{"formula": "KHClI", "sg": "Pm", "xc": "DFT-PBEsol", "remark": "doubtful", "atomic volume [Å³ per atom]": 35.9}
{"formula": "intermetallic Pt5Au", "sg": "P4/mmm", "xc": "LAK", "atomic volume [Å³ per atom]": 16.6}
{"formula": "RhAgCu2", "sg": "Pmm2", "xc": "DFT-HSE06", "atomic volume [Å³ per atom]": 13.9}
{"formula": "CsAsS2", "sg": "R-3m", "xc": "DFT-PBEsol", "atomic volume [Å³ per atom]": 24.9}
{"formula": "Fe4Y2Si3Ge", "sg": "Amm2", "case": "(001) plane strained biaxially by +2.4%", "xc": "PET-OMat-S (machine-learned potential)", "atomic volume [Å³ per atom]": 15.6}
{"formula": "La3Zn2Ge", "sg": "Cmmm", "xc": "DFT-HSE06", "atomic volume [Å³ per atom]": 26.9}
{"formula": "Zn2BeSTe2", "sg": "P63mc", "xc": "PBE0", "atomic volume [Å³ per atom]": 23.6}
{"formula": "intermetallic Mo3Ni2", "sg": "C2/m", "xc": "SevenNet-l3i5 (machine-learned potential)", "atomic volume [Å³ per atom]": 14.0}
{"formula": "Li4SrAs2", "sg": "R-3m", "xc": "PET-OMAD-S (machine-learned potential)", "atomic volume [Å³ per atom]": 18.7}
{"formula": "intermetallic Ti2Ag", "sg": "I4/mmm", "case": "uniaxial strain ε = -1% along [001]", "xc": "SevenNet-l3i5 (machine-learned potential)", "atomic volume [Å³ per atom]": 17.4}
{"formula": "iridarsenite (iridium diarsenide)", "xc": "DFT (LDA)", "atomic volume [Å³ per atom]": 17.1, "expt.": "volume = 17.34 Å³/atom (diffraction)"}
{"formula": "Al2CuNiZn2Ti2", "sg": "P-4m2", "xc": "optB86b-vdW", "atomic volume [Å³ per atom]": 13.9}
{"formula": "Zn2GeSe4", "sg": "I-42m", "xc": "DFT-PBEsol", "atomic volume [Å³ per atom]": 23.8}
{"formula": "Al4In3P6As", "sg": "R3m", "xc": "PET-OMat-S (machine-learned potential)", "atomic volume [Å³ per atom]": 23.5}
{"formula": "CdNa2Cl2Br2", "sg": "I4/mmm", "xc": "DFT-HSE06", "atomic volume [Å³ per atom]": 29.4}
{"formula": "Y6WO12 (yttrium tungsten oxide)", "sg": "R-3", "case": "uniaxial strain ε = -1.2% along [0001]", "xc": "DFT-PBEsol", "atomic volume [Å³ per atom]": 13.2, "expt.": "unstrained Y6WO12 (R-3): volume = 13.45 Å³/atom (diffraction)"}
{"formula": "Mo2Cu", "sg": "I4/mmm", "xc": "PET-MAD-S 1.6 (machine-learned potential)", "atomic volume [Å³ per atom]": 14.6}
{"formula": "intermetallic ScTiRh", "sg": "P-62m", "xc": "DFT-r2SCAN", "atomic volume [Å³ per atom]": 18.0}
{"formula": "HfZrRh6", "sg": "P4/mmm", "xc": "PET-OMat-S (machine-learned potential)", "atomic volume [Å³ per atom]": 15.3}
{"formula": "LiO (lithium peroxide)", "sg": "P42/mnm", "xc": "DFT-r2SCAN", "atomic volume [Å³ per atom]": 9.5, "expt.": "LiO (P63/mmc): volume = 8.47 Å³/atom (diffraction)"}
{"formula": "NbTi2C2Si", "sg": "P-6m2", "xc": "PET-MAD-S 1.6 (machine-learned potential)", "atomic volume [Å³ per atom]": 12.4}
{"formula": "CaF2-type platinum dialuminide", "case": "uniaxial strain ε = +1.2% along [111]", "xc": "SevenNet-l3i5 (machine-learned potential)", "atomic volume [Å³ per atom]": 17.5, "expt.": "unstrained PtAl2 (Fm-3m): volume = 17.20 Å³/atom (diffraction)"}
{"formula": "Na2PH", "sg": "I4mm", "xc": "MS2", "atomic volume [Å³ per atom]": 19.6}
{"formula": "Ge3SnO8", "sg": "C2/m", "xc": "DFT-r2SCAN", "atomic volume [Å³ per atom]": 10.0}
{"formula": "CaAl2Te4 (calcium aluminum telluride)", "sg": "Cccm", "xc": "DFT (LDA)", "atomic volume [Å³ per atom]": 30.0}
{"formula": "CrC4 (chromium carbide)", "sg": "P4/mnc", "xc": "SCAN+rVV10", "atomic volume [Å³ per atom]": 9.6}
{"formula": "AuSnSb", "sg": "P3m1", "case": "at 1.5 GPa", "xc": "DFT-HSE06", "atomic volume [Å³ per atom]": 24.3}
{"formula": "2H-gallium arsenide", "case": "(11-20) plane strained biaxially by -3%", "xc": "GFN1-xTB (tight binding)", "atomic volume [Å³ per atom]": 23.2, "expt.": "unstrained GaAs (F-43m): volume = 22.59 Å³/atom (diffraction)"}
{"formula": "intermetallic YNbSn", "sg": "P4/nmm", "xc": "DFT-PBEsol", "atomic volume [Å³ per atom]": 23.2}
{"formula": "intermetallic Y2Pt3PdAl2", "sg": "P3m1", "xc": "PET-OMAD-S (machine-learned potential)", "atomic volume [Å³ per atom]": 18.3}
{"formula": "CaBi2ZrO6", "sg": "R3", "case": "at 6 GPa", "xc": "AM05", "atomic volume [Å³ per atom]": 14.2}
{"formula": "intermetallic VNi", "sg": "P21/m", "case": "uniaxial strain ε = -0.8% along [010]", "xc": "DFT-r2SCAN", "atomic volume [Å³ per atom]": 11.6}